compound; symmetry; experimental value; method; remark; result
triclinic RbPoO3H; P-1, triclinic; -; r2SCAN shifted to the HSE06 gap; -; "long-wavelength refractive index 1.88; optical dielectric constant 3.52; n(589 nm) 1.92; double refraction at long wavelengths 0.117; optical anisotropy Δn (589 nm) 0.135; Abbe number Vd 27"
barentsite (Na7Al(CO3)2(HCO3)2F4); -; -; HSE; -; calculated bandgap energy 7.01 eV
hexagonal In3AuBa3Ge2; P-62m, hexagonal; -; r²SCAN; -; "n(Ba 5p) per atom summed over filled states 6.0; Ba 5p-band center vs. EF (occupied states) -13.44 eV; n(Au 5d) per atom summed over filled states 9.7; Au 5d-band center vs. EF (occupied states) -4.37 eV; n(In 5s) per atom summed over filled states 1.4; In 5s-band center vs. EF (occupied states) -5.06 eV"
tetragonal Zn7AgLa2; P-4m2, tetragonal; -; r²SCAN; -; "C_abs/V of a small sphere in water (400–700 nm) 26 μm²/μm³; C_abs/V of a small sphere in water (700–1350 nm) 4.4 μm²/μm³"
monoclinic PdAgF6; Cc, monoclinic; -; HSE; -; calculated minimum direct energy gap 2.38 eV
monoclinic NiLa2Ge2; C2/m, monoclinic; -; r²SCAN; -; "μ_0M_s 0.045 T; spin polarisation at the Fermi level 38 %"
SrHfGeO5; C2/c; -; r²SCAN; -; "stiffness matrix element C44 35.0 GPa; stiffness matrix element C55 83.3 GPa; stiffness matrix element C66 47.5 GPa; stiffness matrix element C15 47.9 GPa; stiffness matrix element C25 6.1 GPa; stiffness matrix element C35 -18.7 GPa"
tetragonal Zn3IrNi12; P4/mmm, tetragonal; -; r²SCAN; -; "ħω_p 3.97 eV; root-mean-square Fermi velocity 2.94 ×10⁵ m/s; interconnect figure of merit ρλ 11.3 ×10⁻¹⁶ Ω m²; minimum unscreened plasma frequency 3.27 eV; largest principal plasma frequency 4.27 eV; ρλ product along the best axis 9.44 ×10⁻¹⁶ Ω m²"
Cs2Tl3Br5; C2/m; -; r2SCAN+rVV10 shifted to the HSE06 gap; -; "long-wavelength refractive index 1.92; optical dielectric constant 3.70; n(589 nm) 1.99; double refraction at long wavelengths 0.082; optical anisotropy Δn (589 nm) 0.098; Abbe number Vd 18"
hexagonal Nb2Cs3Br9; P6_3/mmc, hexagonal; -; r2SCAN+rVV10; -; "n(Cs 5p) per atom summed over filled states 6.0; normalized first moment of the occupied Cs 5p projected density of states about the VBM -8.38 eV; n(Nb 4d) per atom summed over filled states 3.9; n(Br 4p) per atom summed over filled states 5.4; normalized first moment of the occupied Br 4p projected density of states about the VBM -3.36 eV"
Sc3Pd3Ge2Si; P-62m; -; r²SCAN; metallic, and in good metals electrons carry most of the heat; "B/G ratio 2.03; P-wave velocity VP 5.70 km s⁻¹; vt 3.11 km s⁻¹; average elastic wave velocity vm 3.47 km s⁻¹; Debye temperature θD 403 K; κ_min 1.0 W m-1 K-1"
costibite cobalt antimony sulfide; -; CoSbS (Pbca): optical gap = 0.62 eV (roughly, below 200 K, by extrapolating the optical absorption edge, on a single crystal); HSE; -; calculated bandgap energy 0.61 eV
La2FeZnC; P4/mmm; -; r²SCAN; -; "mean Bader atomic volume of lanthanum 23.5 Å3; mean Bader atomic volume of iron 18.6 Å3; mean Bader atomic volume of zinc 27.7 Å3; mean Bader atomic volume of carbon 14.5 Å3"
cubic BiK3Te3; P2_13, cubic; -; r2SCAN+rVV10; -; "pressure coefficient of the band gap dE_g/dP -37.0 meV/GPa; calculated volume deformation potential of the band gap aV 0.50 eV; calculated direct-gap volume deformation potential aV 0.35 eV; B 13.4 GPa"
monoclinic ZrMgSe3; P2_1/m, monoclinic; -; r2SCAN+rVV10 shifted to the HSE06 gap; -; "long-wavelength refractive index 2.99; optical dielectric constant 8.92; n(589 nm) 3.58; double refraction at long wavelengths 0.326; optical anisotropy Δn (589 nm) 0.729; direct absorption onset at α = 1 μm⁻¹ 1.55 eV"
tetragonal AuPdMg2; P4/mmm, tetragonal; -; r²SCAN; -; "ε″ (interband, 3 eV) 5.5; ε″ (interband, 5 eV) 2.6"